Q: What does LDA give for Mo8SiGe3 (space group #89)?
A: The density of states within about 0.4 eV of the Fermi energy is 0.822 states/eV per atom.

Task: estimate the PBEsol result for barium palladium bismuth oxide (BaPdBi2O6) (space group #146).
Answer: elastic constant C33 90.21 GPa, elastic constant C44 29.53 GPa, Hill-averaged Poisson ratio 0.308, longitudinal wave speed c_L in a polycrystal 3.890 km s⁻¹, S-wave velocity of the polycrystalline material 2.050 km s⁻¹ and elastic Debye temperature θ_D 270.4 K

Q: What does PBEsol give for In4P3Sb (space group Amm2) (-0.75% biaxial strain in the (100) plane)?
A: The atomic volume is 27.3 Å3/atom.

Q: What does HSE06 give for Ba3In2O5Se (space group P4/mmm)?
A: The atomic volume is 18.9 Å3/atom.

Task: estimate the HSE12s result for gray antimony (Sb) (+3% biaxial strain in the (10-10) plane).
Answer: atomic volume 32.4 Å3/atom
In experiments on unstrained Sb (R-3m), the volume is 30.20 Å³/atom (diffraction).

Task: estimate the PBEsol result for FrYTe2 (space group P63/mmc) (remark: without LO-TO splitting).
Answer: highest Γ-point phonon frequency 187 1/cm

Q: What does r2SCAN give for francium gold copper selenide (FrAu2CuSe2) (space group #12) (+2% uniaxial strain along [010], other dimensions held)?
A: The lowest zone-centre optic mode frequency (negative when imaginary) is 31.41 1/cm, the mean high-frequency relative permittivity is 5.148 and the polarization-averaged long-wavelength refractive index is 2.269.

Q: What does SevenNet-l3i5 (machine-learned potential) give for Zn2SnGeBi4 (space group #82)?
A: The bulk modulus B_0 is 36 GPa.